{"compound": "InAl5As3P3", "space_group": "P3m1", "system": "at 6 GPa", "method": "HSE06", "calculated direct gap E_g,dir [eV]": 2.192}
{"compound": "CoSb2-type iridium dinitride", "method": "HSE06", "calculated direct gap E_g,dir [eV]": 1.772, "harmonic mean of the directional hole effective masses [m₀]": 0.382}
{"compound": "MgZrN2", "space_group": "P3m1", "method": "HSE06", "calculated direct gap E_g,dir [eV]": 4.184, "harmonic mean of the directional hole effective masses [m₀]": 0.545, "Voigt–Reuss–Hill shear modulus [GPa]": 75.05, "isotropic Young's modulus in the Voigt–Reuss–Hill (VRH) scheme [GPa]": 197.8, "C11 [GPa]": 351.2, "C12 [GPa]": 133.0}
{"compound": "Cd2SnSe3S", "space_group": "Cm", "system": "+1.2% uniaxial strain along [001]", "method": "HSE06", "calculated direct gap E_g,dir [eV]": 2.166, "harmonic mean of the directional hole effective masses [m₀]": 0.466, "total energy per atom referenced to zero strain [meV/atom]": 0.276, "σ (uniaxial, tension positive) [GPa]": 0.373}
{"compound": "HfSnPtSe6", "space_group": "R3", "system": "at 2 GPa", "method": "HSE12", "calculated direct gap E_g,dir [eV]": 2.022}
{"compound": "Ba2PdTe", "space_group": "R-3m", "method": "M05", "calculated direct gap E_g,dir [eV]": 1.647}
{"compound": "Sn4TeS7", "space_group": "P3m1", "system": "+3% biaxial strain parallel to (0001)", "method": "HISS", "calculated direct gap E_g,dir [eV]": 1.920}
{"compound": "CdPb3S3Se", "space_group": "R3m", "method": "HSE06", "calculated direct gap E_g,dir [eV]": 1.146}
{"compound": "carbon dioxide", "space_group": "P42/mnm", "method": "TPSS", "calculated direct gap E_g,dir [eV]": 0.873}
{"compound": "Ba2LaSbO6", "space_group": "R-3", "method": "PBEsol", "calculated direct gap E_g,dir [eV]": 4.070}
{"compound": "CO14", "space_group": "R-3m", "method": "DD-r²SCANH", "calculated direct gap E_g,dir [eV]": 10.37, "median energy of optical transitions [eV]": 16.45}
{"compound": "HP1-silicon(IV) sulfide", "system": "-1.2% [001] uniaxial strain", "method": "r²SCAN+D3(BJ)", "calculated direct gap E_g,dir [eV]": 3.639}
{"compound": "Ag3NbO4", "space_group": "I-42m", "method": "PBEsol", "calculated direct gap E_g,dir [eV]": 0.286}
{"compound": "zinc fluorogermanate", "space_group": "P-31c", "method": "HSE06", "calculated direct gap E_g,dir [eV]": 7.138, "median energy of optical transitions [eV]": 16.71}
{"compound": "CaCdNb4O12", "space_group": "C2/m", "system": "-1% [010] uniaxial strain", "method": "HSE06", "calculated direct gap E_g,dir [eV]": 4.905, "total energy per atom referenced to zero strain [meV/atom]": 0.816, "σ (uniaxial, tension positive) [GPa]": -1.890}
{"compound": "Cu2MgCl4", "space_group": "I-42m", "method": "LDA", "calculated direct gap E_g,dir [eV]": 1.445}
{"compound": "SnAs4Se7", "space_group": "P-3m1", "system": "+2.4% uniaxial strain along [11-20], other dimensions held", "method": "LDA", "calculated direct gap E_g,dir [eV]": 0.276}
{"compound": "RbBi2NbSe6", "space_group": "C2/m", "method": "HSE06", "calculated direct gap E_g,dir [eV]": 0.687}
{"compound": "C12H8AgN5Se3", "space_group": "C2", "method": "r²SCAN+rVV10", "calculated direct gap E_g,dir [eV]": 0.721}
{"compound": "Rb2Al2Se3S", "space_group": "P1", "system": "at 4 GPa", "method": "r2SCAN", "calculated direct gap E_g,dir [eV]": 3.800}
{"compound": "LaNa3S3", "space_group": "R-3", "method": "r2SCAN", "calculated direct gap E_g,dir [eV]": 3.691}
{"compound": "SbS2", "space_group": "C2/m", "method": "r²SCAN+D3(BJ)", "calculated direct gap E_g,dir [eV]": 0.958}
{"compound": "indium pyrosilicate", "space_group": "Fd-3m", "method": "revM06", "calculated direct gap E_g,dir [eV]": 6.428}
{"compound": "CuAlSe2", "space_group": "R3m", "method": "HSE06", "calculated direct gap E_g,dir [eV]": 0.227, "experimental value": "CuAlSe2 (chalcopyrite, I-42d): band gap 2.67 eV"}
{"compound": "gallium sesquisulfide", "space_group": "I41md", "system": "+1% [001] uniaxial strain", "method": "HSE06", "calculated direct gap E_g,dir [eV]": 3.676, "total energy per atom referenced to zero strain [meV/atom]": 0.319, "σ (uniaxial, tension positive) [GPa]": 0.549, "experimental value": "unstrained Ga2S3 (Cc): band gap 3.2 eV"}
{"compound": "LiBi4Nb3O14", "space_group": "C2/c", "system": "sheared by +3% between the [001] and [010] axes", "method": "HSE06", "calculated direct gap E_g,dir [eV]": 4.206, "harmonic mean of the directional hole effective masses [m₀]": 1.206, "total energy per atom referenced to zero strain [meV/atom]": 2.000, "tangential stress [GPa]": 1.580, "experimental value": "unstrained LiBi4Nb3O14 (C2/c): band gap 3.0 eV (UV-visible spectra)"}
{"compound": "GaAlSTeSe", "space_group": "P1", "system": "-0.5% biaxial strain in the (100) plane", "method": "HSE06", "calculated direct gap E_g,dir [eV]": 2.862, "median energy of optical transitions [eV]": 6.065}
{"compound": "bismuthinite (bismuth trisulfide)", "method": "HSEsol", "calculated direct gap E_g,dir [eV]": 1.955, "experimental value": "Bi2S3 (Pnma): smallest direct gap 1.7 eV (electrodeposited film)"}
{"compound": "Pb2SnMgTe4", "space_group": "C2/m", "method": "HSE06", "calculated direct gap E_g,dir [eV]": 1.002}
{"compound": "C11H6ClO3P", "space_group": "P-1", "system": "at 4.5 GPa", "method": "PBEsol+D3", "calculated direct gap E_g,dir [eV]": 2.253}
{"compound": "In4SnS4", "space_group": "Pa-3", "system": "in the In4SnSe4 lattice", "method": "LDA", "calculated direct gap E_g,dir [eV]": 1.083}
{"compound": "BaGa4O7", "space_group": "Pmn21", "system": "+0.5% biaxial strain parallel to (001)", "method": "HSE06", "calculated direct gap E_g,dir [eV]": 4.641}